Crystal	Symmetry	Functional	Result	observed
NaAgCl2	No. 115	PBEsol	volumetric mass density 3.092 g/cm³; nearest-neighbor distance averaged over all atoms 2.582 angstrom; mean interatomic distance between sodium and its 4 nearest neighbouring atoms 2.662 angstrom	-
MoWIrCu	No. 22	r²SCAN	volumetric mass density 15.58 g/cm³; nearest-neighbor distance averaged over all atoms 2.639 angstrom; mean interatomic distance between tungsten and its 12 nearest neighbouring atoms 2.727 angstrom; mean interatomic distance between molybdenum and its 12 nearest neighbouring atoms 2.727 angstrom	-
Be2Si2BiSb3	No. 5	r²SCAN	volumetric mass density 5.341 g/cm³; nearest-neighbor distance averaged over all atoms 2.492 angstrom; lattice parameter a 13.12 angstrom; unit-cell edge length b 5.852 angstrom; lattice parameter c 5.871 angstrom; lattice angle β of the conventional cell 116.5 degrees	-
In2Ga2AlN5	Imm2	r²SCAN	volumetric mass density 6.092 g/cm³; nearest-neighbor distance averaged over all atoms 1.961 angstrom; lattice parameter a 3.285 angstrom; unit-cell edge length b 16.74 angstrom; lattice parameter c 4.621 angstrom; N-site bond length averaged over the 4 nearest neighbours 2.027 angstrom	-
InLaYAl	No. 216	r²SCAN	volumetric mass density 5.643 g/cm³; nearest-neighbor distance averaged over all atoms 3.281 angstrom; lattice parameter a 7.577 angstrom; In-site bond length averaged over the 8 nearest neighbours 3.281 angstrom	-
Ba2Bi2O5	No. 46	PBEsol	volumetric mass density 7.471 g/cm³; nearest-neighbor distance averaged over all atoms 2.265 angstrom; lattice parameter a 16.15 angstrom; unit-cell edge length b 6.478 angstrom; lattice parameter c 6.567 angstrom; mean radius of the first coordination shell around the bismuth site 2.340 angstrom	-
Zr4Se3S5	Cm	r2SCAN+D3(BJ)	volumetric mass density 4.364 g/cm³; nearest-neighbor distance averaged over all atoms 2.592 angstrom; lattice parameter a 25.02 angstrom; unit-cell edge length b 3.719 angstrom; lattice parameter c 6.429 angstrom; lattice angle β of the conventional cell 104.2 degrees	-
Cu2CdSnS2TeSe	No. 1	r²SCAN	volumetric mass density 5.418 g/cm³; nearest-neighbor distance averaged over all atoms 2.406 angstrom; lattice parameter a 5.800 angstrom; unit-cell edge length b 5.827 angstrom; lattice parameter c 6.984 angstrom; mean interatomic distance between selenium and its 4 nearest neighbouring atoms 2.555 angstrom	-
Mg5Ga	R32	r²SCAN	volumetric mass density 2.506 g/cm³; nearest-neighbor distance averaged over all atoms 3.085 angstrom; lattice parameter a 5.393 angstrom; lattice parameter c 15.09 angstrom; Ga-site bond length averaged over the 12 nearest neighbours 3.098 angstrom	-
Sn3C	Imm2	r²SCAN	volumetric mass density 5.845 g/cm³; nearest-neighbor distance averaged over all atoms 2.334 angstrom; lattice parameter a 3.511 angstrom; unit-cell edge length b 14.84 angstrom; lattice parameter c 8.031 angstrom; Sn-site bond length averaged over the 4 nearest neighbours 2.888 angstrom	-
Pb4S2SeTe	No. 8	PBEsol	volumetric mass density 6.663 g/cm³; nearest-neighbor distance averaged over all atoms 2.893 angstrom; lattice parameter a 15.52 angstrom; lattice parameter c 9.577 angstrom; lattice angle β of the conventional cell 128.0 degrees; Pb-site bond length averaged over the 4 nearest neighbours 2.960 angstrom	-
NaLi3Be2S4	Cm	r²SCAN	volumetric mass density 2.003 g/cm³; nearest-neighbor distance averaged over all atoms 2.287 angstrom; lattice parameter a 11.75 angstrom; unit-cell edge length b 5.328 angstrom; lattice parameter c 5.772 angstrom; lattice angle β of the conventional cell 119.3 degrees	-
InGa3As4	Cm	HSE06	volumetric mass density 5.336 g/cm³; nearest-neighbor distance averaged over all atoms 2.476 angstrom; lattice parameter a 13.57 angstrom; unit-cell edge length b 4.090 angstrom; lattice parameter c 7.099 angstrom; lattice angle β of the conventional cell 99.94 degrees	-
Sc2Si	No. 194	r²SCAN	volumetric mass density 3.436 g/cm³; nearest-neighbor distance averaged over all atoms 2.802 angstrom; lattice parameter a 4.718 angstrom; lattice parameter c 5.918 angstrom; Si-site bond length averaged over the 11 nearest neighbours 2.971 angstrom	-
HfIrAgSn	I-4m2	r²SCAN	volumetric mass density 13.81 g/cm³; nearest-neighbor distance averaged over all atoms 2.862 angstrom; lattice parameter a 4.527 angstrom; lattice parameter c 7.008 angstrom; Ag-site bond length averaged over the 12 nearest neighbours 2.975 angstrom	-
NaAgBr2	No. 166	r²SCAN	volumetric mass density 4.775 g/cm³; nearest-neighbor distance averaged over all atoms 2.921 angstrom; lattice parameter a 4.176 angstrom; lattice parameter c 20.08 angstrom; Na-site bond length averaged over the 6 nearest neighbours 2.963 angstrom	-
SrRh2Sn2	No. 139	r²SCAN	volumetric mass density 7.771 g/cm³; nearest-neighbor distance averaged over all atoms 2.778 angstrom; lattice parameter a 4.442 angstrom; lattice parameter c 11.50 angstrom; Rh-site bond length averaged over the 4 nearest neighbours 2.600 angstrom	-
NbWV4	No. 216	r²SCAN	volumetric mass density 9.135 g/cm³; nearest-neighbor distance averaged over all atoms 2.633 angstrom; lattice parameter a 7.043 angstrom; Nb-site bond length averaged over the 16 nearest neighbours 2.952 angstrom	-
In3BNSb3	No. 160	r²SCAN	volumetric mass density 6.046 g/cm³; nearest-neighbor distance averaged over all atoms 2.389 angstrom; lattice parameter a 4.061 angstrom; lattice parameter c 42.37 angstrom; N-site bond length averaged over the 4 nearest neighbours 2.330 angstrom	-
ScMnRuSi2	No. 119	r²SCAN	volumetric mass density 5.574 g/cm³; nearest-neighbor distance averaged over all atoms 2.485 angstrom; mean interatomic distance between manganese and its 4 nearest neighbouring atoms 2.377 angstrom; mean interatomic distance between ruthenium and its 4 nearest neighbouring atoms 2.377 angstrom	-
YNi2Cu4	No. 139	r²SCAN	volumetric mass density 8.215 g/cm³; nearest-neighbor distance averaged over all atoms 2.450 angstrom; lattice parameter a 6.223 angstrom; lattice parameter c 4.808 angstrom; Cu-site bond length averaged over the 11 nearest neighbours 2.621 angstrom	-
BaPbNb2N2O4	No. 107	r²SCAN	volumetric mass density 7.082 g/cm³; nearest-neighbor distance averaged over all atoms 2.073 angstrom; lattice parameter a 5.643 angstrom; lattice parameter c 9.166 angstrom; mean interatomic distance between lead and its 10 nearest neighbouring atoms 2.903 angstrom; mean interatomic distance between barium and its 10 nearest neighbouring atoms 2.924 angstrom	-
TiIr	P4/mmm	r²SCAN	volumetric mass density 13.41 g/cm³; nearest-neighbor distance averaged over all atoms 2.703 angstrom; lattice parameter a 2.920 angstrom; lattice parameter c 3.489 angstrom; shortest interatomic distance involving Ir 2.703 angstrom	a = 2.915, c = 3.468 Å (tetragonally distorted CsCl type)
Ni8N	No. 225	r²SCAN	volumetric mass density 8.795 g/cm³; nearest-neighbor distance averaged over all atoms 1.994 angstrom; lattice parameter a 7.148 angstrom; mean radius of the first coordination shell around the nickel site 2.390 angstrom	Ni8N (Fm-3m): a = 7.25 Å (film, electron diffraction)
Ti2Mo2Rh	I4/mmm	r²SCAN	volumetric mass density 8.493 g/cm³; nearest-neighbor distance averaged over all atoms 2.687 angstrom; lattice parameter a 3.116 angstrom; lattice parameter c 15.73 angstrom; Rh-site bond length averaged over the 8 nearest neighbours 2.699 angstrom	-
Ba2LuVO6	No. 225	r²SCAN	volumetric mass density 7.200 g/cm³; nearest-neighbor distance averaged over all atoms 2.128 angstrom; lattice parameter a 8.195 angstrom; Lu-site bond length averaged over the 6 nearest neighbours 2.201 angstrom	-
Cs2CdZrO4	I-4	r²SCAN	volumetric mass density 5.074 g/cm³; nearest-neighbor distance averaged over all atoms 2.273 angstrom; lattice parameter a 6.355 angstrom; lattice parameter c 8.647 angstrom; Cs-site bond length averaged over the 4 nearest neighbours 3.074 angstrom	-
Pd5CdP	No. 123	r²SCAN	volumetric mass density 10.35 g/cm³; nearest-neighbor distance averaged over all atoms 2.518 angstrom; lattice parameter a 3.935 angstrom; lattice parameter c 6.998 angstrom; Cd-site bond length averaged over the 12 nearest neighbours 2.848 angstrom	-
TiRhPdCu	No. 47	r²SCAN	volumetric mass density 9.724 g/cm³; nearest-neighbor distance averaged over all atoms 2.598 angstrom; lattice parameter a 3.501 angstrom; unit-cell edge length b 3.841 angstrom; lattice parameter c 4.074 angstrom; Ti-site bond length averaged over the 12 nearest neighbours 2.694 angstrom	-
Hf2Ti2GeSi	No. 99	r²SCAN	volumetric mass density 8.813 g/cm³; nearest-neighbor distance averaged over all atoms 2.701 angstrom; lattice parameter a 3.779 angstrom; lattice parameter c 7.301 angstrom; Hf-site bond length averaged over the 5 nearest neighbours 2.769 angstrom	-
Ge4SnSi2C	Pm	r²SCAN	volumetric mass density 4.897 g/cm³; nearest-neighbor distance averaged over all atoms 2.238 angstrom; lattice parameter a 6.593 angstrom; unit-cell edge length b 3.834 angstrom; lattice parameter c 6.792 angstrom; lattice angle β of the conventional cell 109.4 degrees	-
NaCu3TiS4	No. 215	r²SCAN	volumetric mass density 3.657 g/cm³; nearest-neighbor distance averaged over all atoms 2.332 angstrom; lattice parameter a 5.614 angstrom; Cu-site bond length averaged over the 4 nearest neighbours 2.377 angstrom	-